First-principles data

When the cesium copper cobalt fluoride CsCuCoF6 (Imma, no. 74) is calculated with PBE+U, the unit cell dimension a is 7.336 Å, the lattice parameter b is 7.433 Å and the c is 10.35 Å.

When the sodium nickel oxide NaNiO2 (P-1, no. 2) (on the lattice of NaMnO2) is calculated with PBEsol, the magnetic moment is 0.00 Bohr magnetons per atom.

We ran SevenNet-0 (machine-learned potential) on CaNi5 intermetallic (P6/mmm, no. 191) and found that its average volume per atom is 13.6 Å³/atom.

When Cd6S5Se (P3m1, no. 156) is calculated with PET-MAD-S 1.6 (machine-learned potential), the bulk elastic modulus is 59 GPa.

When Sr2SiCO6 (R32) is calculated with PET-OMat-S (machine-learned potential) (remark: without LO-TO splitting), the highest-frequency Γ mode without LO–TO splitting is 1349 cm⁻¹.

When ErNbO4 (I-4m2) (-1% biaxial strain in the (001) plane) is calculated with PBEsol, the magnetic moment is 0.50 Bohr magnetons per atom.

We ran PBE+D3(BJ) on a sheet of BiSbTe3 and found that its heat of formation is -0.09 eV/atom.

We ran LDA on the strontium scandium lead oxide SrSc2PbO6 (P4/mmm, no. 123) (at 2 GPa) and found that its N(E) within ~0.2 eV of EF is 0.959 states/eV per atom.

When the sodium nickel fluoride Na2NiF6 (Fm-3m, no. 225) is calculated with PW91 (remark: doubtful), the hole effective mass (harmonic mean over directions) is 5.131 m_0.

We ran PBE+D3(BJ) on ZrSSe (R3m) (remark: doubtful) and found that its c is 18.37 Å.

We ran PBEsol on anatase TiO2 (I41/amd) and found that its hole effective mass (harmonic mean over directions) is 1.397 m_0. Experimentally, TiO2 (I41/amd) has a hole mass of 0.8 m_e (anatase).

When hexagonal diamond Si (+1.5% biaxial strain in the (0001) plane) is calculated with LDA, the average volume per atom is 20.4 Å³/atom. Experiment gives unstrained Si (Fd-3m) a volume of 20.02 Å³/atom (diffraction).

We ran PET-MAD-S 1.6 (machine-learned potential) on Ge4Si (Imma, no. 74) (-2.25% biaxial strain in the (010) plane) and found that its strain energy per atom is 10.43 meV atom⁻¹ and its average of the two in-plane principal stresses (tension taken as positive) is -3.394 GPa.

When FePtNi intermetallic (I4mm, no. 107) is calculated with PBE, the density ρ is 13.17 g/cm3, the avg. NN distance rNN is 2.495 Å, the unit cell dimension a is 3.005 Å, the c is 8.648 Å and the ⟨d⟩ from the Pt site to its 14 NNs is 2.763 Å.

We ran PBE+U on the gadolinium nickel germanide GdNiGe3 (P2/m, no. 10) and found that its average volume per atom is 18.6 Å³/atom.

When the nickel molybdenum phosphide NiMoP2 (P6_3/mmc, no. 194) (+2.4% uniaxial strain along [0001], other dimensions held) is calculated with PBEsol, the N(E) within ~0.2 eV of EF is 0.322 states/eV per atom, the strain energy per atom is 8.535 meV atom⁻¹ and the uniaxial normal stress (compression negative) is 8.188 GPa.

When wurtzite CdTe (P63mc) (started as Cmc21) is calculated with r²SCAN, the bulk elastic modulus is 40 GPa. In the lab, CdTe (zincblende, F-43m) shows a bulk modulus of 42 GPa.

When the palladium hafnium oxide PdHfO3 (R-3, no. 148) (+1% uniaxial strain along [0001]) is calculated with PET-OMAD-S (machine-learned potential), the strain energy per atom is 0.376 meV atom⁻¹ and the uniaxial normal stress (compression negative) is 0.956 GPa.

We ran r²SCAN on ZrWMo (Imma) (+1% biaxial strain in the (001) plane) and found that its N(E) within ~0.2 eV of EF is 0.463 states/eV per atom.

We ran r²SCAN on GeCSi6 (R3, no. 146) (-3% biaxial strain in the (0001) plane) and found that its average volume per atom is 15.5 Å³/atom.

We ran PBEsol on the zirconium vanadium silicide ZrVSi2 (Pmmm, no. 47) and found that its N(E) within ~0.2 eV of EF is 0.778 states/eV per atom and its avg. Fermi velocity vF is 3.650 10⁵ m/s.

We ran GFN1-xTB (tight binding) on the indium gallium nitride InGaN2 (P3m1, no. 156) and found that its lowest optical-branch frequency at the BZ center (negative for an imaginary mode) is 51.91 cm⁻¹.

When BaNi2Si2O7 (Cmcm) is calculated with PBE+U, the average volume per atom is 13.9 Å³/atom.

We ran PBE on NbMn (Cmmm) and found that its N(E) within ~0.2 eV of EF is 1.091 states/eV per atom, its avg. Fermi velocity vF is 4.275 10⁵ m/s, its degree of spin polarisation around EF is 34.95 % and its largest local magnetic moment (spin contribution) is 1.118 Bohr magnetons.